At the DFT-LDA level, phenakite-type Li2MoO4 shows a mean atomic volume of 12.7 Å3/atom. In experiments on it, the volume is 13.49 Å³/atom (150 K, diffraction).
At the r²SCAN level, orthorhombic NaMnF3 [Pnma, No. 62] shows a mean atomic volume of 12.5 Å3/atom. In the lab, it shows a volume of 12.76 Å³/atom (diffraction).
According to vdW-DF3-opt2, matlockite-type PbBrF has a C33 of 48.9 GPa, a C44 of 20.7 GPa and a C66 of 30.6 GPa.
At the BLYP level, monoclinic KPb2Cl5 [P21/c, No. 14] shows a highest vibrational frequency at Γ including longitudinal-transverse optical splitting of 211 cm-1.
At the revTPSS level, cubic SrCl2 shows a zone-center TO phonon frequency of 136 cm-1. In experiments on it, the zone-centre TO phonon is 147 cm⁻¹ (fluorite).
According to vdW-DF-cx, hexagonal YNiAl [P-62m, No. 189] has a mean atomic volume of 17.7 Å3/atom.
At the r²SCANh level, scheelite CaWO4 shows an isotropic modulus of rigidity of 39.3 GPa, an E (polycrystalline average) of 102 GPa, an aggregate Poisson's ratio of 0.302, a C11 of 156 GPa, a C12 of 67.9 GPa and a C13 of 48.4 GPa. As measured, it has a shear modulus of 37 GPa, a Young's modulus of 96 GPa, a Poisson's ratio of 0.299 (tetragonal, 293 K, Hill average of measured adiabatic single-crystal elastic constants), a C11 of 143.87 GPa (single crystal), a C12 of 62.6 GPa (tetragonal, single crystal, 298 K) and a C13 of 50.4 GPa (single crystal, 293 K).
According to BEEF-vdW, orthorhombic SrSn2Se4 [Fdd2, No. 43] (remark: it relaxed far from the starting structure) has a formation energy per atom of -0.87 eV per atom.
According to LAK, ZnSeO3 [Pbca] has a formation energy per atom of -1.27 eV per atom. Experiment gives ZnSeO3 (phase not stated) a formation enthalpy of -155.9 kcal/mol (298 K).
According to CAM-B3LYP, orthorhombic FeOCl [Pmmn, No. 59] (r2SCAN+U+rVV10 relaxed structure) has a calculated energy band gap of 5.89 eV. Measurements on FeOCl (Pmmn) find a band gap of 1.9 eV.
At the revTPSS level, YAB (YAl3(BO3)4) shows a formation energy per atom of -2.86 eV per atom.
According to DFT-LDA, orthorhombic perovskite LaGaO3 has an isotropic modulus of rigidity of 86.1 GPa, an E (polycrystalline average) of 224 GPa, an aggregate Poisson's ratio of 0.301, a C11 of 288 GPa, a C12 of 110 GPa and a C13 of 129 GPa.
According to r²SCAN0, orthorhombic perovskite SmFeO3 (remark: in its own antiferromagnetic order; 4f moments left out) has a net spin moment of 0.00 μB per atom. Experiment gives it a saturation moment per atom of 0.0082 μB (orthoferrite, in a saturating field, weak ferromagnetic moment of canted antiferromagnet).
According to revPBE, B2 TiCo [Pm-3m] has a C33 of 249 GPa, a C44 of 68.2 GPa and a C66 of 68.2 GPa. Measurements on TiCo (Pm-3m) find a C44 of 68 GPa (rectangular parallelepiped resonance).
According to r²SCAN, hexagonal Y5Si3 [P63/mcm, No. 193] has a formation energy per atom of -0.79 eV per atom.
At the MS2 level, MoPt2-type VPt2 [Immm] (remark: in its own antiferromagnetic order) shows a net spin moment of 0.00 μB per atom.
At the G0W0@PBE level, pyrochlore Sn2Ta2O7 (structure relaxed at the r²SCAN level) shows a calculated energy band gap of 2.56 eV.
At the vdW-DF-cx level, marcasite-type FeSe2 [Pnnm, No. 58] shows a net spin moment of 0.00 μB per atom.
According to an optimally tuned hybrid, NaSmP2S6 [P21/c] (on the r2SCAN structure) (remark: 4f levels left out) has a calculated Eg^dir of 4.58 eV.
At the revPBE level, hcp Ru [P63/mmc] shows a unit-cell edge length a of 2.731 angstrom and a c lattice constant of 4.305 angstrom. When Ru (P63/mmc) is measured, a = 2.699, c = 4.273 Å (hcp).
At the HSEsol level, rock-salt RbF [Fm-3m, No. 225] shows a highest vibrational frequency at Γ including longitudinal-transverse optical splitting of 274 cm-1 and a zone-center LO phonon frequency of 274 cm-1. In experiments on RbF (Fm-3m), the zone-centre LO phonon is 286 cm⁻¹ (NaCl structure, 80 K, inelastic neutron scattering).
According to r²SCAN, B2 RhGa has a formation energy per atom of -0.73 eV per atom. When it is measured, the formation enthalpy is -146.4 kJ/mol (powder, high-temperature direct synthesis calorimetry).
At the HSE level, fcc Ca shows a C33 of 22.6 GPa, a C44 of 17.3 GPa and a C66 of 17.3 GPa. Experimentally, it has a C44 of 14 GPa (single crystal).
According to LAK, euclase (BeAlSiO4(OH)) has a formation energy per atom of -2.77 eV per atom. When it is measured, the formation enthalpy is -2533 kJ/mol (euclase, 298 K).
According to r²SCAN+D3, monoclinic Re4Si7 [Cm, No. 8] has a formation energy per atom of -0.47 eV per atom.
At the GGA-PBE level, HgCl [I4/mmm] (remark: the highest of several in any direction) shows a zone-center LO phonon frequency of 284 cm-1.
At the PBE0 level, triclinic AgPd(IO3)3 [P-1, No. 2] shows a formation energy per atom of -0.22 eV per atom.
According to HSE06+D3, Ba3ZnSb2O9 [P63/mmc] has a calculated Eg^dir of 4.51 eV.
At the rVV10 level, EuF3 [Pnma] shows a formation energy per atom of -3.87 eV per atom. In the lab, it shows a formation enthalpy of -1619 kJ/mol, or -4.195 eV/atom.
At the G0W0@PBE level, triclinic Cs2In2(Te4O10)(TeO3)2 [P-1, No. 2] (structure relaxed at the r²SCAN level) shows a calculated energy band gap of 4.99 eV.
At the vdW-DF3-opt2 level, rock-salt BaS [Fm-3m] shows a mean atomic volume of 32.2 Å3/atom. When it is measured, the volume is 32.58 Å³/atom (diffraction).
At the revTPSS level, orthorhombic K3Cu3Th2S7 [Cmcm, No. 63] shows a mean atomic volume of 23.6 Å3/atom. Experiment gives K3Cu3Th2S7 (Pbcn) a volume of 23.32 Å³/atom (273 K, diffraction).